Simulation summary

compound; space group; system; experiment; functional; remark; result
InGaPBi; P3m1; -; -; DFT (PBEsol); without LO-TO splitting; highest zone-center phonon frequency 317 cm⁻¹
Pt3Pd; Pm-3m; on the lattice of Pt3Ag; -; PET-OMat-S (machine-learned potential); -; lowest optical phonon at the zone centre (negative if imaginary) 104.2 cm⁻¹
PtHf2S4Te2; Cm; -; -; r²SCAN+D3(BJ); -; mean distance from S to its 3 nearest neighbours 2.490 Å
rock-salt MgSe; Fm-3m; -; -; SCAN; -; volume 20.3 Å³ per atom
PtNa2S2; Immm; -; -; DFT (PBEsol); doubtful; mean electron effective mass 0.39 electron masses
YCo2Ge2; I4/mmm; -; -; AM05; -; volume 15.3 Å³ per atom
Sr5BaSSe3Te2; Cm; -; -; DFT (r2SCAN); -; volume 33.5 Å³ per atom
PtGaAgZn; P4mm; -; -; PET-MAD-S 1.6 (machine-learned potential); -; volume 15.8 Å³ per atom
Zn3Be2S5; R3m; -; -; DFT (PBEsol); -; mean electron effective mass 0.42 electron masses
KLiSO4; F-43m; -; KLiSO4 (P63): volume 14.12 Å³/atom (diffraction); DFT (PBEsol); -; volume 16.1 Å³ per atom
L10 CuAu; -; uniaxial strain ∥ [100]: +2%, transverse dimensions constant; -; r²SCAN+SOC; -; "density of states within about 0.2 eV of the Fermi level 0.279 states/eV per atom; mean Fermi velocity 9.775 10⁵ m/s; uniaxial stress, positive in tension 3.546 GPa"
HgRb2O2; I4/mmm; under biaxial strain of -2% in the (110) plane; unstrained HgRb2O2 (I4/mmm): a = 4.139, c = 14.239 Å (diffraction); DFT (PBEsol); -; "lattice constant a 4.105 Å; lattice constant c 13.92 Å; density 5.718 g/cm³; mean distance to the nearest neighbour 2.254 Å; shortest distance from Rb to its first shell of neighbours 2.678 Å; longest distance from Rb to its first shell of neighbours 2.970 Å"
AlBP2; P-4m2; -0.5% biaxial strain in the (001) plane; -; DFT (r2SCAN); -; calculated smallest direct gap 1.052 eV
In4BAs4Sb; R3m; -; -; SevenNet-0 (machine-learned potential); -; lowest optical phonon at the zone centre (negative if imaginary) 19.42 cm⁻¹
HfAgKF6; P312; -; -; DFT (PBEsol); -; "lowest optical phonon at the zone centre (negative if imaginary) 22.55 cm⁻¹; mean electronic relative permittivity 2.136; long-wavelength refractive index (mean over directions) 1.461; birefringence (extraordinary less ordinary index) -0.081"
EuLaPo2; P4/mmm; +1.5% shear, axes [001] and [100]; -; HSEsol; -; net magnetic moment 1.76 μB per atom
L12 SnPt3; -; -; volume 16.00 Å³/atom (diffraction); LAK; -; volume 17.0 Å³ per atom
Ni2Zr6ON; C2/m; -; -; PBEsol+DMFT; -; "largest lasting moment of a d shell in the paramagnet 0.049 μB; largest instantaneous moment of a d shell 1.060 μB; mass enhancement of the quasiparticles 1.060"
cristobalite-type AlPO4; I-4; ε_[100] = +1.5%, uniaxial; -; DFT (LDA); -; calculated smallest direct gap 5.533 eV
Ga5InSe5S; Cm; -; -; rVV10; without LO-TO splitting; highest zone-center phonon frequency 302 cm⁻¹
PrSF; P4/nmm; -; -; B1WC; -; largest spin moment on one atom 1.905 μB
NbYO4; I4_1/amd; -; -; DFT (r2SCAN); -; "mean lattice thermal conductivity at 300 K 3.571 W/(m K); lattice thermal conductivity across the c axis at 300 K 3.461 W/(m K); lattice thermal conductivity along the c axis at 300 K 3.792 W/(m K); mean lattice thermal conductivity at 300 K with a single isotope of each element 3.573 W/(m K)"
PdBaO3; R-3; -; -; PET-OMat-S (machine-learned potential); -; "elastic constant C44 39.43 GPa; Poisson's ratio (Hill average) 0.377; longitudinal speed of sound in a polycrystal 4.442 km/s; transverse speed of sound in a polycrystal 1.975 km/s; elastic Debye temperature 263.9 K"
Zn2NbTi; P4/mmm; -; -; DFT (r2SCAN); -; volume 15.5 Å³ per atom
Li5PS; P4/mmm; -; -; DFT (r2SCAN); without LO-TO splitting; highest zone-center phonon frequency 489 cm⁻¹
MoTa3Si2; Cmmm; -; -; mBEEF; -; density of states within about 0.2 eV of the Fermi level 0.587 states/eV per atom
MoSbF6; R-3; -; -; hybrid DFT (HSE06); doubtful: it relaxed to a cell whose proportions differ from the given one's by over 8%; volume 18.3 Å³ per atom
Ti3SbGa2N2; P3m1; -; -; DFT (LDA); doubtful: it includes the strain energy of another functional's geometry; formation energy -0.95 eV per atom
ordered Sn0.125Ge0.25Si0.625; Pmm2; -3.6% biaxial strain in (100), no Poisson relaxation; -; PET-OMat-S (machine-learned potential); without LO-TO splitting; highest zone-center phonon frequency 503 cm⁻¹
Mo2SeTe3; Pm; +1.5% uniaxial strain along [100]; -; HSE06+D3(BJ); -; calculated band gap 0.00 eV
SnCsO6I; P312; -; -; PBE0+SOC; -; lowest optical phonon at the zone centre (negative if imaginary) 50.96 cm⁻¹
La3CuGe3; Imm2; -1% biaxial strain in the (001) plane; -; DFT (PBEsol); without LO-TO splitting; highest zone-center phonon frequency 247 cm⁻¹